Computed values

Mo1 Ti3 (space group No. 65)
functional: HSE06
density of states within about 0.2 eV of the Fermi level: 1.025 states/eV per atom

TiV2MoN4 (space group P3m1)
functional: PET-OMat-S (machine-learned potential)
remark: without LO-TO splitting
top optical phonon: 652 cm-1

Ra2AsI (space group R-3m), -1% uniaxial strain along [11-20]
functional: r2SCAN+D3(BJ)
volume: 45.1 Å³/atom

Al3 In9 Ru4 (space group No. 1)
functional: PET-OMAD-S (machine-learned potential)
shear modulus (Hill average): 55.02 GPa
Young's modulus (Hill average): 139.2 GPa
highest zone-centre vibration of the computed cell: 356.9 cm⁻¹
energy of mixing from RuIn3 and RuAl3 in the P42/mnm structure: 25.51 meV/atom
Poisson's ratio (Hill average): 0.265
longitudinal speed of sound in a polycrystal: 4.745 km/s

As2 Ga1 In1 (space group No. 8)
functional: r2SCAN+D4
energy of formation: -0.37 eV/atom

Cd3 Mg2 Se1 Te4 (space group No. 160)
functional: PBEsol
remark: doubtful
mean electronic relative permittivity: 7.399
long-wavelength refractive index (mean over directions): 2.720

Ga3 K3 S2 Se1 Te3 (space group No. 1)
functional: r2SCAN+D3(BJ)
remark: without LO-TO splitting
top optical phonon: 309 cm-1

N3 Ti2 Zr1 (space group No. 139)
functional: PBEsol
remark: without LO-TO splitting
top optical phonon: 605 cm-1

Au2 Cl1 Cs3 H1 Rb1 (space group No. 6)
functional: LMBJ
remark: doubtful
mean electron mass: 0.72 m_e

NbMoRhAl5 (space group Pmm2)
functional: HSE06
density of states within about 0.2 eV of the Fermi level: 0.426 states/eV per atom

Pd3 Pt1 Sr2 (space group No. 166)
functional: r2SCAN
density of states within about 0.2 eV of the Fermi level: 0.451 states/eV per atom
Drude plasma energy (mean over directions): 3.238 eV
Drude plasma energy (in the basal plane): 2.969 eV
Drude plasma energy (along c): 3.717 eV
resistivity times mean free path, ρλ (mean over directions): 21.15 10⁻¹⁶ Ω m²
resistivity times mean free path, ρλ (in the basal plane): 24.58 10⁻¹⁶ Ω m²

C1 N4 Si2 (space group No. 41)
functional: r2SCAN
longest distance from N to its first shell of neighbours: 1.728 Å

Al5 As4 In2 Sb3 (space group No. 160)
functional: LC-ωPBE
volume: 25.9 Å³/atom

S1 Se1 Te2 Zr2 (space group No. 160)
functional: HSE06
theoretical smallest direct gap: 1.255 eV

F6 Na1 Rb2 Rh1 (space group No. 225)
functional: PET-OMAD-S (machine-learned potential)
volume: 15.3 Å³/atom
lab value: volume 15.31 Å³/atom (diffraction)

Al1 Au3 Ga2 O6 (space group No. 12), constrained to the Ag₃AlGa₂O₆ lattice
functional: PBEsol
remark: doubtful: the gap is so narrow that the bands may be crossed or inverted
theoretical smallest direct gap: 0.485 eV